When the (001) surface plane of karrooite (MgTi2O5) (Cmcm, #63) (d_slab = 10.1 Å) is calculated with DFT (PBE), the electron affinity is 3.93 eV. We ran WC on the (11-20) surface plane of wurtzite InSb (P63mc, #186) (d_slab = 11.4 Å) and found that its electron affinity is 3.82 eV. Experiment gives InSb (phase not stated) an electron affinity of 4.59 eV (77 K). When the (010) surface plane of GeSnO4 (Cmmm, #65) (d_slab = 13.3 Å) is calculated with HSE06@PBE, the electron affinity is 6.11 eV. When the (100) surface of HfGeO4 (Cmmm) (9.8 Å film) is calculated with DFT-LDA, the electron affinity is 7.53 eV. We ran DFT (PBE) on the (100) surface of Ga3Al2P4As (Imm2) (3.9 Å film) and found that its electron affinity is 3.68 eV. When the (010) surface of Ga4PAs3 (Cm) (10.1 Å film) is calculated with DFT-LDA, the electron affinity is 4.29 eV. When a 2D slab of BiSb3Se2Te4 is calculated with PBE0@PBE, the electron affinity is 3.92 eV. When a 2D slab of MoTeSe is calculated with HSE06@PBE (remark: doubtful), the electron affinity is 3.51 eV. When the (11-20) surface plane of InGaS3 (R3c, #161) (d_slab = 12.7 Å) is calculated with PBEsol+D3(BJ), the electron affinity is 5.00 eV. When a 2D slab of Hf4PtS8Se2 (Cm, #8) (2 monolayers) is calculated with DFT (PBE) (remark: doubtful), the electron affinity is 5.18 eV. We ran r2SCAN meta-GGA on the (100) surface plane of orthorhombic perovskite CaRuO3 (d_slab = 5.5 Å) and found that its electron affinity is 4.30 eV. We ran PBE+D3(BJ) on a sheet of ScAgP2S6 (P-31c) (1 layer) and found that its electron affinity is 4.10 eV. When the (11-20) surface plane of CuPt-ordered Ga2PAs (R3m, #160) (d_slab = 3.9 Å) is calculated with PBE0@PBE, the electron affinity is 3.05 eV. We ran DFT-LDA on a 2D slab of BiInSe3 (R3m, #160) (2 monolayers) (remark: doubtful) and found that its electron affinity is 4.84 eV. We ran HSE06@PBE on a 2D slab of alpha-PtO2 (P63mc, #186) (4 monolayers) (remark: doubtful) and found that its electron affinity is 5.14 eV. When the (11-20) surface plane of Hg2SSe (P3m1, #156) (d_slab = 6.4 Å) is calculated with DFT (PBE), the electron affinity is 4.35 eV. We ran DFT (PBEsol) on a thin (0001)-oriented layer of CaMg2Sb2 (~8 Å thick, outermost Mg replaced by Zn) and found that its electron affinity is 4.86 eV. When the (11-20) surface of Cd2HgS2Se (P3m1) (8.6 Å film) is calculated with HSE06@PBE, the electron affinity is 4.42 eV. When the (110) surface plane of 3C-GaP (d_slab = 17.3 Å) is calculated with HSE06@PBE, the electron affinity is 4.03 eV. In the lab, the (110) surface of GaP (F-43m) shows an electron affinity of 3.45 eV (single crystal, (110) face, cleaved surface, approximate preliminary value, photoemission). We ran DFT (PBE) on the (100) surface of Ga2AlAs2Sb (I-4m2) (4.2 Å film) and found that its electron affinity is 3.93 eV. We ran DFT (PBE) on the (11-20) surface plane of In2GaAs2Sb (P3m1, #156) (d_slab = 8.6 Å) and found that its electron affinity is 3.92 eV. When the (10-10) surface plane of hexagonal CdS (d_slab = 7.1 Å) is calculated with PBE+D3(BJ), the electron affinity is 4.27 eV. When CdS (P63mc) is measured, the electron affinity is 4.5 eV (approximate value). We ran DFT (PBEsol) on the (11-20) surface of InGaP2 (P3m1) (6.0 Å film) and found that its electron affinity is 4.51 eV. When a 2D slab of monoclinic InSe (C2/m, #12) (3 monolayers) is calculated with HSE06@PBE, the electron affinity is 3.87 eV. Experimentally, InSe (layered, R3m) has an electron affinity of 4.45 eV (few layers). When a sheet of HfS2 is calculated with HSE06 hybrid DFT, the electron affinity is 5.62 eV. When a 2D slab of 3R-WS2 (R3m, #160) (2 monolayers) is calculated with optB88-vdW (remark: doubtful), the electron affinity is 4.07 eV. We ran PBE+D3(BJ) on the (110) surface of zinc-blende GaAs (F-43m) (8.0 Å film) and found that its electron affinity is 3.95 eV. Experiment gives it an electron affinity of 4.07 eV (single crystal, (110) face, photoelectric threshold minus gap). We ran DFT (PBE) on the (100) surface plane of TiO2-II (Pbcn, #60) (d_slab = 9.1 Å) and found that its electron affinity is 5.29 eV. Measurements on TiO2 (phase not stated) find an electron affinity of 3.9 eV. We ran B3LYP on the (100) surface plane of Sr2ZrTiO6 (I4/m, #87) (d_slab = 8.4 Å) and found that its electron affinity is 2.32 eV. When the (010) surface plane of Sb4Se3Te3 (C2/m, #12) (d_slab = 4.1 Å) is calculated with DFT (PBE), the electron affinity is 3.52 eV. When the (010) surface plane of Ge2Sb2Te5 (Cm, #8) (d_slab = 6.0 Å) is calculated with DFT-LDA, the electron affinity is 4.12 eV. We ran DFT-LDA on a 2D slab of MoSSe (P63mc, #186) (2 monolayers) (remark: doubtful) and found that its electron affinity is 3.89 eV.